First-principles data

At the DFT-r2SCAN level, Au₄Ca₃Sn₂ (C2/m) shows an unscreened free-carrier plasma energy ħω_p of 4.08 eV, a lowest principal unscreened plasma frequency of 2.88 eV, a lowest bulk plasmon energy of 11.48 eV, a Q_LSP (−ε′/ε″) at 633 nm of 0.18, an α_s (opaque sample) of 41 % and a daylight transmittance of a 10 nm film of 29 %.
At the r²SCAN+rVV10 level, Cs₂P₃Se₆ (P2₁/c) shows a mean atomic volume of 31.8 Å³/atom. In experiments on it, the volume is 31.51 Å³/atom (100 K, diffraction).
At the DFT-r2SCAN level, Fe5Co2 (R-3m) shows a net magnetization of 2.50 T and a degree of spin polarisation at the Fermi energy of -6 %.
According to DFT-r2SCAN, As₄CsF₁₃ (I4̄) has a B_0 of 16 GPa.
At the DFT-r2SCAN level, the 237Np Mössbauer spectrum of ClK₄NpO₁₀S₂ (P2/c) shows a Np Mössbauer shift δ (w.r.t. NpAl₂) of -16 mm/s.
According to DFT-r2SCAN, B₂Co₂Dy (I4/mmm) has an imaginary part of the interband dielectric function at 3 eV of 8.9 and an imaginary part of the interband dielectric function at 5 eV of 8.3.
According to DFT-r2SCAN, AsCHfTi (P6₃mc) has a ⟨V_Bader⟩(Hf) of 12.3 Å3, a ⟨V_Bader⟩(Ti) of 9.2 Å3, a ⟨V_Bader⟩(C) of 14.6 Å3 and a ⟨V_Bader⟩(As) of 22.2 Å3.
According to DFT-r2SCAN, the 119Sn Mössbauer spectrum of Pt₄SiSn₃Sr₂ (P4̄m2) has a mean isomer shift δ with respect to CaSnO₃ or SnO₂ of 1.68 mm/s.
According to r²SCAN+rVV10, (NH₄)₂SO₃·H₂O (P2₁/c) has a ΔE(VB1–VB2) of 0.00 eV.
According to DFT-r2SCAN, Al₂BiCa₆ (Immm) has a ΔE_f of -0.38 eV per atom.
According to DFT-r2SCAN, CGaMoTi (P6₃mc) has a ΔE_f of -0.57 eV per atom.
According to r²SCAN+rVV10, Bi₂Sr (P2₁/m) (remark: metallic, and in good metals electrons carry most of the heat) has a B/G of 1.66, a speed of sound (longitudinal) of 2.66 km/s, a transverse acoustic velocity of 1.54 km/s, a mean sound velocity v_m of 1.71 km/s, a Debye characteristic temperature of 157 K and a minimum lattice thermal conductivity of 0.31 W/(m·K).
At the r²SCAN shifted to the HSE06 gap level, Ba₂Cu₂La₂O₁₁Ti₂ (P4/mmm) shows a direct optical absorption onset E_onset at 1 μm⁻¹ of 3.28 eV, a theoretical absorption onset relative to the band gap of 0.62 eV, a direct optical absorption onset E_onset at 10 μm⁻¹ of 3.35 eV, a direct absorption coefficient at 589 nm of 0.00 per μm and an ideal solar conversion efficiency of a 0.5 micron thick PV cell without phonon-assisted absorption of 1.8 %.
At the r²SCAN+U level, CdF₅Fe (C2/c) shows an energy above the ground-state hull of 33 meV per atom and a mass density of 4.41 g/cm3.
At the r²SCAN+rVV10 level, C₅H₆N₂O₅ (P1̄) shows a B/G of 2.19, a speed of sound (longitudinal) of 4.42 km/s, a transverse acoustic velocity of 2.35 km/s, a mean sound velocity v_m of 2.63 km/s, a Debye characteristic temperature of 380 K and a minimum lattice thermal conductivity of 1.2 W/(m·K).
At the DFT-r2SCAN level, RaYbAgS3 (C2/m) shows a ΔE_f of -1.68 eV per atom.
According to DFT-r2SCAN, Li₆O₆Se (R3̄) has an O-site V_zz of 15.0 ×10²¹ V/m², a η_Q(O) of 0.07, a magnitude of e²qQ/h at the O site of 9.30 MHz and a max. NQR freq. (O) of 2.79 MHz.
According to DFT-r2SCAN, Mn₅MoTa₆ (Cmmm) has a plasma frequency of 4.53 eV, a v_F,rms of 5.22 ×10⁵ m/s, an electrical resistivity times electron MFP of 14.5 ×10⁻¹⁶ Ω m², a minimum plasma energy ħω_p of 4.24 eV, a maximum plasma energy ħω_p of 4.78 eV and a ρλ product along the best axis of 13.5 ×10⁻¹⁶ Ω m².
According to r²SCAN shifted to the HSE06 gap, Cs₂O₁₂ThW₃ (R3̄m) has a static index of refraction (electronic only) of 2.11, an ε_∞ of 4.46, a refractive index at a wavelength of 589 nm of 2.20, a Δn (long-wavelength limit) of 0.058, a birefringence Δn at 589 nm of 0.060 and an Abbe's number of 18.
According to GW (G0W0 from r²SCAN), Mg2Ge2As3P (C2) has a theoretical smallest valence-to-conduction band separation at the same k-point of 1.98 eV, a VBM quasiparticle weight Z of 0.76, a quasiparticle weight at the conduction band minimum of 0.78, a theoretical band gap with SOC of 1.95 eV and a theoretical min. direct gap (incl. SOC) of 1.95 eV.
At the DFT-r2SCAN level, Co₇Pd (P6̄m2) shows an average imaginary part of the interband relative permittivity (800–2500 nm) of 36.
At the r²SCAN+rVV10 level, Cs2US3 (C2/m) shows a m_e*[100] of 4.8 m₀.
At the DFT-r2SCAN level, GaHfNb₂ (Cmcm) shows a Hf-5d N(E_F) per eV per Hf atom of 0.95, a Nb-4d N(E_F) per eV per Nb atom of 0.82, a Ga-4s N(E_F) per eV per Ga atom of 0.030 and a Ga-4p N(E_F) per eV per Ga atom of 0.30.
At the DFT-r2SCAN level, AgAu₅ (Cmmm) shows a NN Ag–Au separation of 2.90 angstrom and a distance between nearest gold atoms of 2.90 angstrom.
According to DFT-r2SCAN, AuGa₂Zr₂ (P4/mbm) has a density of states at the Fermi energy including spin-orbit interaction of 0.29 per eV per atom.
At the DFT-r2SCAN level, AuGa₅Rh₆ (Cmmm) shows a mean atomic volume of 13.9 Å³/atom.
According to DFT-r2SCAN, InLa₃Li₃Si₂ (P6̄2m) has a ΔE_f of -0.59 eV per atom.
At the DFT-r2SCAN level, Al₅Ba₃SnSr₂ (P6̄m2) shows a B_0 of 34 GPa.
At the r²SCAN+rVV10 level, AgPbPuSe₃ (P2₁/m) shows a magnetic moment per atom of 0.83 μ_B/atom.
At the DFT-r2SCAN level, Ga₂In₄La₃ (C2/m) shows an average imaginary part of the interband relative permittivity (800–2500 nm) of 21.
According to r²SCAN+rVV10, Au₂Ba₃Sb₄Zn₂ (P3̄m1) has an occupation n_5s per Sb atom of 1.8, an occupied Sb 5s band center relative to the Fermi level of -9.60 eV, an occupation n_5p per Sb atom of 4.6 and an occupied Sb 5p band center relative to the Fermi level of -2.66 eV.
At the r²SCAN+rVV10 level, Se₇Sn₄U (Cm) shows a plasma frequency of 1.12 eV, a v_F,rms of 2.06 ×10⁵ m/s, an electrical resistivity times electron MFP of 90.5 ×10⁻¹⁶ Ω m², a minimum plasma energy ħω_p of 0.35 eV, a maximum plasma energy ħω_p of 1.62 eV and a ρλ product along the best axis of 50.9 ×10⁻¹⁶ Ω m².